compound; space group; case; experiment; functional; result
hexagonal RhNbSb; No. 186; -; -; r2SCAN; cell volume per atom 19.5 Å^3/atom
cubic NiV3; No. 223; non-spin-polarized; -; r2SCAN; ΔE_f -0.17 eV/atom
triclinic Fe2RbOCl5; No. 2; -; -; r2SCAN+U; cell volume per atom 29.0 Å^3/atom
VNiSb; F-43m; transition: Curie; -; r2SCAN linear response; "paramagnetic Curie temperature θ_p from linear-response theory 875 K; magnon bandwidth from linear-response theory 306 meV; spin-wave stiffness D from linear response 703 meV Å²"
wolframite-type MnMoO4; P2/c; -; MnMoO4 (C2/m): volume 14.23 Å³/atom (diffraction); r2SCAN+U+rVV10; cell volume per atom 11.3 Å^3/atom
orthorhombic copper(II) metasilicate; No. 51; -; -; r2SCAN; "lower limit of the electrochemical stability window vs. Li 2.93 V; first-step Li uptake capacity 192 mAh/g"
CrAsO4; P21/c; -; -; r2SCAN+U+rVV10; "mass per unit volume 5.58 g/cm³; E_compound − E_competing phases -71 meV atom⁻¹"
orthorhombic VRbN2; No. 64; -; -; r2SCAN; magnetic moment 0.00 μ_B/atom
orthorhombic InBaCsSe3; No. 63; -; -; PBE; magnetic moment 0.00 μ_B/atom
Cs2AgBiI6; Fm-3m; -; -; PBE; magnetic moment 0.00 μ_B/atom
rhombohedral CrVB4; No. 166; -; -; r2SCAN; cell volume per atom 7.8 Å^3/atom
RbFe2Cl2F5; P4/mbm; -; -; r2SCAN+rVV10; "mass per unit volume 3.37 g/cm³; E_compound − E_competing phases 18 meV atom⁻¹; cohesive energy 4.15 eV/atom"
orthorhombic MnSiB; No. 63; -; -; r2SCAN; "site magnetic moment (max.) 2.00 Bohr magnetons; J_s 0.00 T; spin polarization ratio at the Fermi energy (absolute value) 0.0 %; energetic preference for ferromagnetism over the lowest-lying alternative ordering -20 meV per magnetic atom"
KCoF4; Cmcm; -; -; HSE06; "computed smallest valence-to-conduction band separation at the same k-point 4.35 eV; mass per unit volume 3.18 g/cm³; E_compound − E_competing phases -41 meV atom⁻¹"
monoclinic SnMgLi2Se4; No. 7; -; -; mBJ; computed TB-mBJ direct–fundamental bandgap difference ΔE_g 0.00 eV
tetragonal HgCuO2; No. 88; -; -; r2SCAN; cell volume per atom 12.9 Å^3/atom
cubic CoLiGe2; No. 225; -; -; a learned potential, on a structure that the potential relaxed and DFT didn't; "mean atomic volume of the structure optimised with a machine-learned potential and not with DFT 12.79 Å^3/atom; ΔE_f with both energy and relaxation from an ML potential instead of DFT -0.144 eV/atom; MLP-predicted formation energy with respect to competing phases for a structure relaxed by the MLP only, without DFT 125 meV atom⁻¹"
rhombohedral Nb2CdLi3O4; No. 166; -; -; r2SCAN; ΔE_f -2.09 eV/atom
hexagonal lanthanum(III) phosphate; No. 180; -; LaPO4 (P21/c): bulk modulus 125 GPa (single crystal, high-pressure single-crystal X-ray diffraction); PET-MAD, Reuss's bound at 300 K (on a structure that the potential relaxed and DFT didn't); bulk modulus in the Reuss approximation at 300 K computed with a machine-learned force field 89 GPa
orthorhombic VHfF8; No. 65; -; -; HSE06; computed energy band gap 4.12 eV
orthorhombic TlMn2AsTe; No. 63; -; -; HSE06; computed energy band gap 1.30 eV
tetragonal NiBiLaBaO6; No. 82; -; -; r2SCAN+U; "site magnetic moment (max.) 1.67 Bohr magnetons; J_s 0.00 T; energetic preference for ferromagnetism over the lowest-lying alternative ordering -38 meV per magnetic atom"
orthorhombic FeMgLiF6; No. 35; -; -; r2SCAN+U; cell volume per atom 10.9 Å^3/atom
monoclinic Re2Dy3B10; No. 10; -; -; PBE; "shear modulus of elasticity 179 GPa; tensile modulus 420 GPa"